Computed values

MS-PBEl run on In3AlNSb3 (Amm2) finished: calculated bandgap energy = 0.00 eV
HSE06 run on YN (P63/mmc) finished: calculated bandgap energy = 1.68 eV; vs observed: YN (Fm-3m): band gap 1.5 eV
HSE06 run on ordered Mg0.2Cd0.8S (R3m, no. 160), -1.2% biaxial strain in the (11-20) plane finished: calculated bandgap energy = 2.35 eV
PBEsol run on AgAlSn (F-43m, no. 216), on the lattice of PtAlSn finished: calculated bandgap energy = 0.00 eV
GW (G0W0 from r2SCAN) run on Cd2MgS3 (P63mc) finished: calculated bandgap energy = 2.96 eV
HISS+SOC run on Ga5Al3TeSe7 (P3m1, no. 156), -1.5% biaxial strain in the (0001) plane finished: calculated bandgap energy = 0.72 eV
LDA run on BaMg4Ga2Si (P4/mmm, no. 123) finished: calculated bandgap energy = 0.00 eV
HSE06 run on Rb2MgC2O6 (R-3m, no. 166) finished: calculated bandgap energy = 6.20 eV
r²SCAN run on CsZnSbCl6 (P312, no. 149) finished: calculated bandgap energy = 3.69 eV
HSE06 run on A15 Nb3Au, +3% biaxial strain in the (111) plane finished: calculated bandgap energy = 0.00 eV; vs observed: unstrained Nb3Au (Pm-3n): band gap 0 eV (a metal, no gap)
optB86b-vdW run on Mg2CdHg4S7 (R3m, no. 160) finished: calculated bandgap energy = 0.17 eV
r²SCAN run on Ca4PbTe5 (I4/mmm, no. 139), +1.8% shear strain between [100] and [001] finished: calculated bandgap energy = 1.61 eV
HSE03 run on W2CSi (Imm2, no. 44) finished: calculated bandgap energy = 0.00 eV
HSE06 run on RbCa2O6I (R-3, no. 148) finished: calculated bandgap energy = 4.52 eV
r²SCAN run on InGa3P3Sb (R3m, no. 160) (remark: doubtful: the gap is so narrow that the bands may be crossed or inverted) finished: calculated bandgap energy = 0.02 eV
HSE06 run on Be4Zn2S3Se3 (P3m1) finished: calculated bandgap energy = 3.15 eV
HSE06 run on Ti3GeN2 (P63/mmc, no. 194) finished: calculated bandgap energy = 0.00 eV
HSE06 run on Ba5AsP7 (Cm) finished: calculated bandgap energy = 1.40 eV
evGW0@r2SCAN run on CsLiMnTe2 (I-4m2, no. 119), +1.6% biaxial strain in the (001) plane (remark: not the ground state) finished: calculated bandgap energy = 2.89 eV
HSE06 run on WPtAu (P4/nmm, no. 129) finished: calculated bandgap energy = 0.00 eV
DD-RSH-CAM+SOC run on β-Lu2Si2O7, -1.5% biaxial strain in the (100) plane finished: calculated bandgap energy = 8.62 eV; vs observed: unstrained Lu2Si2O7 (C2/m): optical gap 7.15 eV (10 K, exciton peak in synchrotron VUV luminescence excitation)
SCAN+rVV10 run on Pd5In (R32, no. 155) finished: calculated bandgap energy = 0.00 eV
r²SCAN run on CdBeSe2 (I-42d, no. 122) finished: calculated bandgap energy = 2.32 eV
HSE06+D3(BJ) run on Se (C2/m, no. 12) finished: calculated bandgap energy = 0.76 eV; vs observed: Se (P3121): band gap 1.86 eV
M05-2X run on BaB2SiSe6 (P1, no. 1) finished: calculated bandgap energy = 5.47 eV
PBEsol+DMFT run on TaMoN2 (Pmma, no. 51) finished: calculated bandgap energy = 0.00 eV
DD-r2SCANH run on Sc2InAlN4 (P2/m, no. 10) finished: calculated bandgap energy = 2.74 eV
r²SCAN run on Hg3SeTe2 (Pmm2, no. 25) finished: calculated bandgap energy = 0.00 eV
PBEsol run on Ca3S2Se (Immm) finished: calculated bandgap energy = 1.99 eV
HISS run on VRuCoSi3 (R3m, no. 160), +1% biaxial strain in the (0001) plane finished: calculated bandgap energy = 0.00 eV
HSE06 run on Ca2Cu2PAs (P-6m2, no. 187), -1.6% uniaxial strain along [1-100] (remark: doubtful) finished: calculated bandgap energy = 0.46 eV
HSE12s run on TaPO5 (P4/nmm, no. 129), at 20 GPa finished: calculated bandgap energy = 5.65 eV